{"formula": "LaRh3B2", "sg": "P6/mmm", "measured": "volume 13.63 Å³/atom (diffraction)", "xc": "r²SCAN", "volume per atom [Å³ per atom]": 13.6}
{"formula": "Ba2CeO6Tc", "sg": "Fm-3m", "xc": "r²SCAN", "volume per atom [Å³ per atom]": 15.2}
{"formula": "Ag4Ga5Mg2", "sg": "Immm", "xc": "r²SCAN", "volume per atom [Å³ per atom]": 18.1}
{"formula": "C10H10N4NiS4", "sg": "C2/c", "xc": "r²SCAN+rVV10", "volume per atom [Å³ per atom]": 12.3}